Calculated properties

## LaYAl$_{2}$O$_{6}$ (space group #155), (0001)-plane biaxial strain: -2%
GGA-PBE results
ε$_{⊥}$ (normal to the (0001) plane): 0.999 %

## CsOs2O6 (space group Fd-3m), at 3 GPa
GGA-PBEsol results
volume per atom: 14.2 Å3/atom

## TiAl2 (space group I41/amd), at 4 GPa
GGA-PBE results
a-axis length: 3.921 Å
c: 24.04 Å
ρ: 3.659 g/cm3
mean distance to the closest neighbouring atom: 2.709 Å
mean Ti-site bond distance (CN = 12): 2.804 Å
experiment: TiAl2 (I41/amd) at ambient pressure: a = 3.971, c = 24.313 Å (powder, X-ray diffraction), density = 3.512 g/cm³ (X-ray density)

## LaBi$_{2}$FeO$_{6}$ (space group #146), at p = 10 GPa
PBE0 results
net magnetization: 0.50 μB/atom

## Ga$_{3}$AlO$_{6}$ (space group #8), uniaxial [001] strain of +0.75%
GGA-PBEsol results
hole effective mass (harmonic mean over directions): 3.594 mₑ

## Na$_{4}$FeO$_{3}$ (space group #9), FM
WC results
net magnetization: 0.50 μB/atom

## RuRhGa2 (space group P4/mmm)
PET-OMat-S (machine-learned potential) results
lowest zone-center optical phonon frequency (negative if imaginary): 101.8 cm⁻¹

## LuY$_{2}$O$_{4}$Cl (space group #123), at p = 3 GPa
PET-OMAD-S (machine-learned potential) results
volume per atom: 15.4 Å3/atom

## AuInSnO4 (space group Pmc21)
r²SCAN results
volume per atom: 13.2 Å3/atom

## ZrTiN$_{2}$ (space group #123), (001)-plane biaxial strain: -0.8%
PET-OMAD-S (machine-learned potential) results
volume per atom: 10.5 Å3/atom

## FeRhNi$_{2}$ (space group #166)
GGA-PBEsol results
remark: doubtful
volume per atom: 11.6 Å3/atom

## CdZn$_{3}$O$_{4}$ (space group #160), (0001)-plane biaxial strain: -1.5%
GGA-PBEsol results
ε$_{⊥}$ (normal to the (0001) plane): 1.289 %

## TaWSSe$_{3}$ (space group #156), (11$\bar{2}$0)-plane biaxial strain: -2.4%
rVV10 results
ε$_{⊥}$ (normal to the (11$\bar{2}$0) plane): 1.180 %

## Zr$_{3}$TiS$_{8}$, nanosheet
GGA-PBE results
m$_{e}$*: 0.50 mₑ

## VMoS$_{5}$ (space group #107)
revTPSS results
electronic density of states near the Fermi level (within about 0.2 eV): 0.616 states/eV per atom

## MgCd$_{2}$BeS$_{4}$ (space group #156)
PET-OMat-S (machine-learned potential) results
remark: without LO-TO splitting
ω$_{max}$(Γ): 588 cm⁻¹